DFT results

Crystal; Symmetry; lab value; Method; Result
RbAgC₃N₃; No. 21; -; r2SCAN meta-GGA; magnetic moment 0.0 Bohr magnetons per atom
CaYO₄N; No. 8; -; an optimally tuned hybrid (PBE-based); "optimally tuned αSR 28.2 %; Wannier function spread (tuning orbital) 1.33 Å²"
Sr₅TeS₄; No. 139; -; r2SCAN meta-GGA; ΔEf -2.3 eV atom⁻¹
TaMgO₂N; No. 2; -; HSE06 hybrid DFT; ΔEf -2.3 eV atom⁻¹
Fe₃Sb; No. 194; -; DFT (PBE); ΔEf 0.1 eV atom⁻¹
Fe₄ZnCaO₈; No. 160; -; r2SCAN meta-GGA; computed Eg (direct) 1.41 eV
rubidium germanium bromide; No. 33; volume = 34.80 Å³/atom (diffraction); r2SCAN+rVV10; volume per atom 34 Å³/atom
lanthanum tantalate; No. 63; LaTaO4 (Cmc21): volume = 13.70 Å³/atom (diffraction); DFT (PBE); volume per atom 15 Å³/atom